PBEsol run on monoclinic NiPdGeSi (Pm) finished: volume = 14 Å³ per atom
PBE+D3(BJ) run on rhombohedral SnPbAs2 (R3m), -0.8% isotropic strain within the (0001) plane finished: lattice constant a = 4.141 Å, lattice constant c = 26.89 Å, density = 5.936 g/cm³, mean distance to the nearest neighbour = 2.662 Å, shortest distance from Sn to its first shell of neighbours = 2.596 Å, longest distance from Sn to its first shell of neighbours = 2.675 Å
PET-MAD-S 1.6 (machine-learned potential) run on MoWSe4, nanosheet finished: formation energy = -0.6 eV per atom
r2SCAN+rVV10 run on tetragonal SnGeO2 (P4/nmm), +3% isotropic strain within the (001) plane finished: lattice constant a = 3.792 Å, lattice constant c = 8.927 Å, density = 5.778 g/cm³, mean distance to the nearest neighbour = 2.169 Å, shortest distance from Sn to its first shell of neighbours = 2.222 Å, longest distance from Sn to its first shell of neighbours = 2.222 Å
PBEsol run on rhombohedral Al2AsP (R3m) finished: density = 3.064 g/cm³, mean distance to the nearest neighbour = 2.393 Å, lattice constant a = 3.942 Å, lattice constant c = 19.32 Å, mean distance from the As site to its 4 nearest neighbours = 2.439 Å
PBE run on CoAgCu6 (P4/mmm), -3% biaxial strain in the (001) plane finished: lattice constant a = 3.593 Å, lattice constant c = 7.615 Å, density = 9.255 g/cm³, mean distance to the nearest neighbour = 2.541 Å, shortest distance from Ag to its first shell of neighbours = 2.541 Å, longest distance from Ag to its first shell of neighbours = 2.696 Å
HSE06@PBE run on monoclinic SnSi4 (Cm), -0.5% isotropic strain within the (010) plane finished: calculated smallest direct gap = 1.058 eV
PET-OMAD-S+D3(BJ) (machine-learned potential) run on InGaS2 (P-6m2), -2.25% uniaxial strain along [1-100], other dimensions held finished: energy relative to the unstrained cell = 3.175 meV/atom, uniaxial stress, positive in tension = -2.136 GPa
HSE06@PBE run on LaAlO3 (Imma) finished: calculated smallest direct gap = 5.524 eV [observed: LaAlO3 (R-3c): band gap 5.6 eV (single crystal, optical measurement)]
PET-OMat-S+D3(BJ) (machine-learned potential) run on orthorhombic GeS2 (germanium disulfide) (Ibam), +1.2% isotropic strain within the (001) plane (remark: doubtful: it relaxed to a cell whose proportions differ from the given one's by over 8%) finished: energy relative to the unstrained cell = 0.592 meV/atom, mean in-plane stress, positive in tension = 0.281 GPa
MACE-MPA-0 (machine-learned potential) run on CuPt-ordered Ga2PAs, under uniaxial strain of +3% in the [0001] direction, other dimensions fixed finished: lowest optical phonon at the zone centre (negative if imaginary) = 75.30 cm⁻¹
PBEsol run on LiMnSnO4 (Pmc21), spins alternating (001) planes finished: net magnetic moment = 0.0 μB per atom
PBE run on monoclinic GaK3Se3 (P21/c) finished: mean electron effective mass = 0.29 electron masses
PBEsol run on trigonal ZnCaO2 (P3m1), -4.5% isotropic strain within the (11-20) plane finished: calculated band gap = 1.5 eV
r2SCAN+rVV10 run on tetragonal FeSe (iron selenide) (P4/nmm) (remark: doubtful) finished: density of states within about 0.2 eV of the Fermi level = 0.721 states/eV per atom, mean Fermi velocity = 2.561 10⁵ m/s
LDA run on zinc-blende gallium arsenide (F-43m), -2% isotropic strain within the (001) plane finished: volume = 22 Å³ per atom [observed: unstrained GaAs (F-43m): volume 22.59 Å³/atom (diffraction)]
r²SCAN run on monoclinic Ge2Ga2Te5 (Cm) (remark: doubtful: it includes the strain energy of another functional's geometry) finished: formation energy = -0.1 eV per atom
LDA run on trigonal ZrSiC2 (P3m1), +1% isotropic strain within the (0001) plane finished: calculated smallest direct gap = 0.728 eV
rVV10 run on monoclinic Sn4S2TeSe (Pm), +1.2% isotropic strain within the (001) plane finished: hole mass (harmonic mean over directions) = 1.224 m_e, energy relative to the unstrained cell = 1.647 meV/atom, mean in-plane stress, positive in tension = 0.725 GPa
PBEsol run on orthorhombic Ni2Pd3PtSi3 (Amm2), uniaxial [100] strain of +2% finished: longest distance from Ni to its first shell of neighbours = 2.360 Å, mean transverse strain = -0.803 %
revPBE run on tetragonal ZnPdMg2 (P4/mmm), under uniaxial strain of +1% in the [001] direction, other dimensions fixed (remark: without LO-TO splitting) finished: highest zone-center phonon frequency = 269 cm⁻¹
optB88-vdW run on hexagonal NbCrN2 (P-6m2) finished: net magnetic moment = 0.2 μB per atom
MACE-MPA-0 (machine-learned potential) run on cubic Mn2PtCu (F-43m) (remark: not the ground state) finished: elastic constant C11 = 125.5 GPa, elastic constant C12 = 148.4 GPa, elastic constant C44 = 100.3 GPa
r²SCAN run on WSSe, sheet, -0.8% biaxial strain in its plane finished: mean distance to the nearest neighbour = 2.449 Å, height between the outermost atoms = 3.241 Å, shortest distance from W to its first shell of neighbours = 2.412 Å, longest distance from W to its first shell of neighbours = 2.524 Å